DFT results

Calculations on a sheet of Bi₂STe₂ with PBE+D3(BJ) (remark: doubtful) yield an electron affinity of 4.9 eV.
Calculations on Mg₃Zn₃S₅Se (#156) (-0.75% uniaxial strain along [11-20]) with DFT-r2SCAN yield a theoretical band gap of 2.4 eV.
Calculations on Ta₂V₃CN₄ (#156) (+2.4% biaxial strain in the (10-10) plane) with DFT-PBEsol yield a density of states within about 0.2 eV of the Fermi level of 0.401 states/eV per atom.
With DFT-PBEsol, we obtain for Ti₃SnO₈ (#12) (+1.2% biaxial strain in the (001) plane) a theoretical band gap of 1.7 eV.
Calculations on Nb₂Cu (#123) with LDA (VWN) yield a density of states within about 0.2 eV of the Fermi level of 0.732 states/eV per atom and a mean Fermi velocity of 4.297 10⁵ m/s.
With DFT-PBEsol, we obtain for cubic CuRh₂O₄ (-0.5% biaxial strain in the (001) plane) (remark: doubtful) a density of states within about 0.4 eV of the Fermi level of 0.651 states/eV per atom and a spin polarisation near the Fermi level of -25.37 %.
Calculations on a sheet of In2Ga2SSe3 with DFT-PBE (remark: doubtful) yield an ionization potential of 6.1 eV.
With PBE+U, we obtain for K₂Cr₂Sb₂O₇ (#12) a lattice constant a of 9.988 Å, a lattice constant b of 6.268 Å, a lattice constant c of 8.218 Å and a β of the conventional cell of 91.00 °.
Calculations on Zn₄InScO₇ (#194) with DFT-r2SCAN yield a volume of 12 Å³ per atom.
Calculations on a sheet of GeBiSbS4 (+3.2% biaxial strain in its plane) with PET-OMAD-S (machine-learned potential) yield an energy relative to the unstrained cell of 10.49 meV/atom and a mean in-plane stress, positive in tension of 2.510 N/m.
Calculations on BaSrHf2O6 (P4/mmm) (+2% biaxial strain in the (100) plane, other dimensions held) with DFT-PBEsol yield a mean electron mass of 0.48 electron masses.
With DFT-r2SCAN, we obtain for Sc₅Al₂P₇ (#12) a density of states within about 0.4 eV of the Fermi level of 0.110 states/eV per atom.
Calculations on ZrGe₂SiO₈ (#65) (+1.6% biaxial strain in the (001) plane, other dimensions held) with HSE06@PBE yield a theoretical band gap of 3.8 eV.
With DFT-PBE, we obtain for wurtzite BN (+3% biaxial strain in the (0001) plane) a static permittivity of 7. Measurements on unstrained BN (hexagonal, P63/mmc) find a static permittivity of 4 (ceramic, at 1 MHz, hot-pressed).
With HSE06@PBE, we obtain for AlInGa₆As₈ (#121) (+0.5% uniaxial strain along [100]) a theoretical band gap of 1.4 eV.
With DFT-PBE, we obtain for MgZn₂O₃ (#156) (P3m1 order with 17% unlike pairs) a theoretical smallest direct gap of 1.330 eV. Experimentally, MgZn2O3 (alloy, P63mc) has a band gap of 3.99 eV (film, optical transmission).